First-principles data

* copper antimonide (Cu2Sb) [#225]: LAK computed energy gap 0.00 eV [observed: Cu2Sb (P4/nmm): band gap = 0 eV (a metal, no gap)]
* Ba2AuBi intermetallic [#225]: DFT (PBEsol) computed energy gap 0.38 eV
* NiCu5Sn2 intermetallic [#38], on the lattice of AgCu5Sn2: hybrid DFT (HSE06) computed energy gap 0.00 eV
* CrMo3Ru2 intermetallic [#166], +2.4% biaxial strain in the (11-20) plane, other dimensions held: PBEsol+DMFT computed energy gap 0.00 eV
* γ-H2CdO2, +2% biaxial strain in the (001) plane: hybrid DFT (HSE06) computed energy gap 3.42 eV [observed: H2CdO2 (P-3m1): band gap = 4.45 eV (nanostructure, 40 nm, optical absorption)]
* Si2Se3S [#5]: hybrid DFT (HSE06) computed energy gap 3.48 eV
* BaSr4N2S2 [#12]: DFT (r2SCAN) computed energy gap 1.16 eV
* beryllium zinc telluride (BeZnTe2) [#122]: WC computed energy gap 1.94 eV
* cesium yttrium lutetium sulfide (Cs2YLuS4) [#164]: hybrid DFT (HSE06) computed energy gap 3.10 eV
* calcium gold phosphide (Ca2AuP) [#160]: hybrid DFT (HSE06) computed energy gap 0.76 eV
* BaSeO4 [I41/amd]: evGW@r2SCAN computed energy gap 8.03 eV
* tetragonal SiS2, -1.6% biaxial strain in the (001) plane: GW (G0W0@r2SCAN) computed energy gap 4.59 eV